thortveitite-type cadmium diarsenate, (110)-oriented surface, 11.1 Å film by PBE → E_surf 0.35 J/m2
Ga2SeS (Pmn21), (110)-oriented surface, 10.4 Å film by PBEsol → E_surf 0.52 J/m2
AlBN2, sheet by PBE → EA 1.96 eV
rock-salt SnP (Fm-3m) by r²SCAN → DOS within ~0.4 eV of EF 0.332 states/eV per atom, Hill-averaged shear modulus GH 40.25 GPa, VRH-averaged elastic modulus E 103.8 GPa, stiffness matrix element C11 165.8 GPa, stiffness matrix element C12 40.23 GPa, stiffness matrix element C44 29.65 GPa
Ga2AlP3 (I-4m2), (100)-oriented surface, 3.9 Å film by PBEsol → EA 3.80 eV
Zn3Si2GeN6 (P31m) by PBE → cell length a 5.404 angstrom, c-axis lattice parameter 5.296 angstrom
In3GaP4 (R3m), neutral interstitial lithium (Li_i), 32-atom cell, from the pure elements by PBEsol (remark: doubtful) → defect formation enthalpy ΔHf -0.02 eV
wurtzite zinc telluride (P63mc), (10-10)-oriented surface, 15.1 Å film by WC → ionization potential 5.24 eV; vs lab value: ZnTe (F-43m): ionisation energy = 5.79 eV
Ni2Cu3 (R-3m), (10-11) surface, 8.7 Å film by PET-OMat-S (machine-learned potential) → E_surf 2.01 J/m2
ZnPS3 (C2/m), sheet, 2 layers by HSE06 → EA 3.48 eV
Cd2SSe (R-3m), (11-20)-oriented surface, 7.9 Å film by revPBE → computed E_gap 0.33 eV
MgBC (P-6m2), (11-20)-oriented surface, 8.5 Å film by PW91 (remark: doubtful: it includes the strain energy of another functional's geometry) → E_surf 1.46 J/m2
wurtzite indium monoantimonide by PBEsol → formation energy per atom -0.06 eV/atom; vs lab value: InSb (F-43m): formation enthalpy = -30.5 kJ/mol, or -0.158 eV/atom
CdHg2Zn2Te5 (Cm), neutral zinc vacancy (VZn) (site 1 of 2), 30-atom cell, from the pure elements by LDA (remark: doubtful) → defect formation enthalpy ΔHf 1.78 eV
SnGe4SiN8 (Pm), neutral interstitial copper (Cu_i), 28-atom cell, from the pure elements by PBEsol → defect formation enthalpy ΔHf 2.24 eV
In2Ga3P5 (R3m), (11-20)-oriented surface, 7.9 Å film by PBEsol → EA 4.10 eV
ZnNi3O4 (R-3m), neutral nickel vacancy (VNi), 32-atom cell by PBEsol → computed HOMO-LUMO energy gap ΔEHL 0.000 eV
CaBe2As2 (P-3m1), (11-20) surface, 7.6 Å film by optB86b-vdW → ionization potential 4.23 eV
SnGeTe2 (Cm), (010)-oriented surface, 6.4 Å film by r²SCAN → computed E_gap 0.41 eV
C15 NbCo2 (Fd-3m), zirconium-on-niobium substitution (ZrNb), 1 in 8 by optB86b-vdW (remark: doubtful: it includes the strain energy of another functional's geometry) → substitutional energy -0.42 eV
Ga2AlAs3 (Cm), (010) surface, 18.1 Å film by PBEsol → EA 4.22 eV
Hf4ZrN5 (I4/mmm) by LAK (remark: doubtful: it includes the strain energy of another functional's geometry) → formation energy per atom -1.80 eV/atom
MgCdSn2O6 (R3), silver-on-magnesium substitution (AgMg), 1 in 4 by PBEsol → total spin magnetic moment of the cell 1 μB, maximum local spin moment 0.402 μB
In2AlNAs2 (Imm2), neutral aluminum vacancy (VAl), 30-atom cell by r²SCAN → maximum host-atom displacement 0.765 angstrom